Calculated properties

1. Li₃BiO₄ (#139): TM hole effective mass (harmonic mean over directions) 1.363 m0
2. Nb₂GeSTe (#156): r²SCAN+D3(BJ) volumetric mass density 6.494 g/cm³, average distance from each atom to its closest neighbor 2.592 Å, cell length a 3.636 Å, c lattice constant 9.337 Å, average distance from the Ge site to its 6 nearest neighbors 2.555 Å
3. Ca2AlCrF10 (P-1), at 6 GPa: r2SCAN magnetization M 0.21 μ_B/atom
4. half-Heusler DyAuPb: r2SCAN DOS near EF (about ±0.2 eV) 2.636 states/eV per atom, average Fermi velocity 0.561 10⁵ m/s, degree of spin polarisation around EF -92.79 %, largest on-site spin moment 4.660 Bohr magnetons
5. CoCuBi₃ (#186), on the lattice of CoCuSn3: SCAN+rVV10 DOS near EF (about ±0.2 eV) 0.574 states/eV per atom
6. Ir₂Ni₄In₂C (#123): MACE-MPA-0 (machine-learned potential) elastic constant C44 73.91 GPa, Hill-averaged Poisson ratio 0.351, polycrystalline longitudinal elastic wave velocity vl 4.547 km s⁻¹, isotropic aggregate VS 2.179 km s⁻¹, ΘD (elastic) 309.8 K
7. LaYFe₂CGe₂ (#8): PET-OMat-S (machine-learned potential) G_VRH 55.12 GPa, VRH Young's modulus 139.0 GPa, Hill-averaged Poisson ratio 0.261, polycrystalline longitudinal elastic wave velocity vl 4.996 km s⁻¹, isotropic aggregate VS 2.843 km s⁻¹, ΘD (elastic) 363.9 K
8. SrHg₃Ga (#107): PBEsol enthalpy of formation -0.39 eV per atom
9. NiAs-type nickel(II) sulfide, -2.25% biaxial strain in the (0001) plane, other dimensions held: r2SCAN average distance from each atom to its closest neighbor 2.325 Å, shortest Ni–X distance (X in the first shell) 2.325 Å, maximum first-shell Ni–neighbour separation r_max 2.606 Å
10. Zr₆PdSe₂ (#189), at 5 GPa: r2SCAN calculated energy band gap 0.00 eV
11. alpha-magnesium pyrovanadate (#14), -1% uniaxial strain along [010]: r²SCAN+D3(BJ)-ATM calculated lowest direct bandgap 3.586 eV
12. Bi₂Al₃P₃S₃ (#25), on the lattice of In2Al3P3S3: r2SCAN DOS near EF (about ±0.4 eV) 0.153 states/eV per atom
13. Nb₂GeAs₃ (#115): PET-MAD-S 1.6 (machine-learned potential) G_VRH 65.15 GPa, VRH Young's modulus 163.6 GPa, elastic constant C11 174.3 GPa, elastic constant C12 95.84 GPa, elastic constant C13 53.98 GPa, elastic constant C33 250.9 GPa
14. Li₂AgTaSeS₃ (#1): PBEsol enthalpy of formation -0.69 eV per atom
15. ScIr₂Al (#225), on the lattice of ScIr2Cd: HSE06 DOS near EF (about ±0.2 eV) 0.057 states/eV per atom
16. orthorhombic perovskite magnesium metagermanate: rev-vdW-DF2 calculated lowest direct bandgap 2.952 eV; vs expt.: MgGeO3 (Pbca): optical gap 5.68 eV (polycrystal, 295 K, diffuse reflectance)
17. CsK₂MnO₄ (#121): HSE06 magnetization M 0.25 μ_B/atom
18. ZrWMn₄ (#216): RPA@r²SCAN enthalpy of formation -0.09 eV per atom
19. Hf₃TiTa₄Si₄ (#38): PBEsol mean atomic volume 17.2 Å^3/atom
20. Li₂BeSn (#216): PBEsol enthalpy of formation -0.20 eV per atom
21. Hf4GaGeC2 (P-6m2): PBEsol mean atomic volume 15.7 Å^3/atom
22. Al3B4N6As (R3m), +1.6% biaxial strain in the (0001) plane, other dimensions held: TPSS DOS near EF (about ±0.4 eV) 0.057 states/eV per atom, strain energy per atom 6.672 meV per atom, average in-plane stress (σxx + σyy)/2 (tensile > 0) 7.144 GPa
23. Ru₄PtGa₅ (#123): SG4 DOS near EF (about ±0.2 eV) 0.698 states/eV per atom
24. In₂Ga₃As₅ (#44): r2SCAN cell length a 4.127 Å, b-axis lattice constant 20.72 Å, c lattice constant 5.832 Å, volumetric mass density 5.416 g/cm³, average distance from each atom to its closest neighbor 2.486 Å, shortest As–X distance (X in the first shell) 2.449 Å